{"compound": "InBiSbTe", "space_group": "P-1", "method": "PET-OMat-S (machine-learned potential)", "formation energy per atom [eV per atom]": -0.1}
{"compound": "Ni2PtAg3Bi6", "space_group": "R-3", "system": "-0.5% biaxial strain in the (0001) plane", "method": "PET-OMAD-S (machine-learned potential)", "lowest optical phonon frequency at Γ (imaginary shown as negative) [cm-1]": 47.64}
{"compound": "rocksalt cadmium oxide", "expt.": "volume 12.94 Å³/atom (diffraction)", "method": "HISS", "volume per atom [Å^3/atom]": 13}
{"compound": "RuPt3", "space_group": "P4/mmm", "method": "PBEsol", "volume per atom [Å^3/atom]": 15}
{"compound": "AlSc4Zr", "space_group": "P4/mmm", "method": "TPSS", "DOS within ~0.2 eV of EF [states/eV per atom]": 1.196}
{"compound": "BaCO3 (barium carbonate)", "space_group": "C2/m", "expt.": "BaCO3 (witherite, Pnma): formation enthalpy -1216.3 kJ/mol (298 K)", "method": "SevenNet-0 (machine-learned potential)", "formation energy per atom [eV per atom]": -2.3}
{"compound": "CuZnHgBO4", "space_group": "I-4", "method": "MACE-MPA-0 (machine-learned potential)", "volume per atom [Å^3/atom]": 11}
{"compound": "Cu2CdSiS2TeSe", "space_group": "P1", "method": "MACE-MPA-0 (machine-learned potential)", "formation energy per atom [eV per atom]": -0.4}
{"compound": "Ta3V2CN4", "space_group": "P-6m2", "method": "PET-OMat-S (machine-learned potential)", "VRH shear modulus G [GPa]": 208.0, "Young's modulus (Voigt–Reuss–Hill average) [GPa]": 516.3, "elastic constant C11 [GPa]": 625.7, "elastic constant C12 [GPa]": 180.8, "elastic constant C13 [GPa]": 156.7, "elastic constant C33 [GPa]": 756.5}
{"compound": "ZrNiGe", "space_group": "P63mc", "method": "r2SCAN", "lattice parameter a [Å]": 4.090, "unit-cell edge length c [Å]": 6.573, "density [g cm⁻³]": 7.760, "mean NN distance [Å]": 2.501}
{"compound": "YAsO2F2", "space_group": "P-4m2", "method": "r2SCAN", "orientationally averaged effective hole mass (harmonic average) [m_0]": 1.065, "median optical transition energy [eV]": 6.520}
{"compound": "MgFeF6", "space_group": "R-3", "system": "+2.4% biaxial strain in the (0001) plane, other dimensions held", "method": "r2SCAN", "remark": "without LO-TO splitting", "maximum zone-center phonon frequency (no LO-TO splitting) [cm-1]": 617}
{"compound": "CsRb2InBr3Cl", "space_group": "Pm", "system": "+0.8% biaxial strain in the (001) plane", "method": "TASK", "calculated E_gap [eV]": 5.1}
{"compound": "B2AsSb", "space_group": "R3m", "method": "r2SCAN+D4", "remark": "doubtful: it includes the strain energy of another functional's geometry", "formation energy per atom [eV per atom]": 0.2}
{"compound": "ScInAl2O6", "space_group": "P-3m1", "method": "PBEsol", "orientationally averaged effective hole mass (harmonic average) [m_0]": 1.586, "VRH shear modulus G [GPa]": 97.14, "Young's modulus (Voigt–Reuss–Hill average) [GPa]": 251.2, "elastic constant C11 [GPa]": 312.9, "elastic constant C12 [GPa]": 152.2}
{"compound": "Sc2B3C", "space_group": "Imm2", "method": "r2SCAN", "density [g cm⁻³]": 3.934, "mean NN distance [Å]": 1.979, "lattice parameter a [Å]": 3.030, "cell length b [Å]": 7.124, "unit-cell edge length c [Å]": 5.254, "avg. NN distance at the Sc site (12 neighbors) [Å]": 2.497}
{"compound": "CoIn2", "space_group": "P4/mmm", "expt.": "CoIn2 (CuMg2 type, Fddd): density 8.68 g/cm³", "method": "r2SCAN", "lattice parameter a [Å]": 4.453, "unit-cell edge length c [Å]": 2.900, "density [g cm⁻³]": 8.332, "mean NN distance [Å]": 2.657}
{"compound": "NaPbCl3", "space_group": "Pm", "method": "PBEsol", "CBM effective mass [m_0]": 0.70}
{"compound": "face-centered cubic palladium", "system": "-0.8% biaxial strain in the (110) plane", "expt.": "unstrained Pd (Fm-3m): band gap 0 eV (a metal, no gap)", "method": "HSE06", "calculated E_gap [eV]": 0.0}
{"compound": "V2In", "space_group": "I4/mmm", "system": "-2% biaxial strain in the (001) plane", "method": "HSE06", "lowest optical phonon frequency at Γ (imaginary shown as negative) [cm-1]": 166.8}
{"compound": "half-Heusler TiIrAs", "method": "AM05", "CBM effective mass [m_0]": 0.22}
{"compound": "ordered In0.5Al0.5BP2", "space_group": "Pmm2", "method": "PBEsol+D3", "remark": "doubtful", "CBM effective mass [m_0]": 0.51}
{"compound": "Al2S3 (aluminum sulfide)", "space_group": "P3m1", "expt.": "Al2S3 (α, P61): band gap 4.1 eV (300 K)", "method": "DD-RSH-CAM", "calculated lowest direct band-gap energy E_dir [eV]": 3.770}
{"compound": "ordered In0.2Al0.8Sb0.2As0.8", "space_group": "R3m", "system": "-1% biaxial strain in the (11-20) plane", "method": "r2SCAN", "E_strained − E_unstrained [meV/atom]": 2.233, "average in-plane stress (tensile positive) [GPa]": -1.429}
{"compound": "Ti2RhAl3", "space_group": "P3m1", "method": "HSE06", "formation energy per atom [eV per atom]": -0.4}
{"compound": "CsK2OCl", "space_group": "P4/mbm", "method": "PBEsol", "density [g cm⁻³]": 2.997, "mean NN distance [Å]": 2.820, "lattice parameter a [Å]": 7.116, "unit-cell edge length c [Å]": 5.745, "avg. NN distance at the Cs site (2 neighbors) [Å]": 2.872}
{"compound": "Sc2TaNbSe8", "space_group": "C2", "method": "r2SCAN", "formation energy per atom [eV per atom]": -1.1}
{"compound": "Mg2TaN3", "space_group": "C2/m", "method": "HSE06", "calculated lowest direct band-gap energy E_dir [eV]": 2.538, "orientationally averaged effective hole mass (harmonic average) [m_0]": 0.494}
{"compound": "InGa5P6", "space_group": "P3m1", "method": "PBEsol", "orientationally averaged effective hole mass (harmonic average) [m_0]": 0.304, "VRH shear modulus G [GPa]": 47.20, "Young's modulus (Voigt–Reuss–Hill average) [GPa]": 118.4, "elastic constant C11 [GPa]": 147.8, "elastic constant C12 [GPa]": 51.31}
{"compound": "ordered Mg0.5Hg0.5Te", "space_group": "P3m1", "system": "at 1 GPa", "method": "PBEsol", "volume per atom [Å^3/atom]": 33}
{"compound": "VGa", "space_group": "Cmcm", "method": "LDA", "remark": "without LO-TO splitting", "maximum zone-center phonon frequency (no LO-TO splitting) [cm-1]": 319}
{"compound": "ordered ZnS0.4Se0.2Te0.4", "space_group": "I-4m2", "method": "PBEsol", "remark": "doubtful", "εs": 11}